rev-vdW-DF2 predicts that SbTeBr (P3m1) has an atomic volume of 33.0 Å^3/atom. GAM gives Sr6CTeCl6 (P4/mmm) an atomic volume of 32.7 Å^3/atom. r2SCAN meta-GGA predicts that Ba2GaNbO6 (barium gallium niobium oxide) (P4/mmm) (-1.6% uniaxial strain along [100]) has an atomic volume of 13.2 Å^3/atom. PET-MAD-S 1.6+D3(BJ) (machine-learned potential) gives C4H8N2S2 (C2/c) an atomic volume of 9.3 Å^3/atom. In experiments on it, the volume is 9.57 Å³/atom (273 K, diffraction). BEEF-vdW gives Hg7S2Te5 (R3m) (at 0.5 GPa) an atomic volume of 34.7 Å^3/atom. r2SCAN meta-GGA gives CrNbF6 (chromium niobium fluoride) (P4/mmm) (no spin) an atomic volume of 15.4 Å^3/atom. Experiment gives CrNbF6 (I4/mmm) a volume of 16.22 Å³/atom (293 K, diffraction). DFT (PBEsol) gives Fe2Sn intermetallic (P-3m1) (spins alternating (11-20) planes) an atomic volume of 13.6 Å^3/atom. Experiment gives Fe2Sn (P63/mmc) a volume of 13.45 Å³/atom (diffraction). DFT (PBEsol) gives Ba2ZrO2Se2 (I4/mmm) an atomic volume of 21.7 Å^3/atom.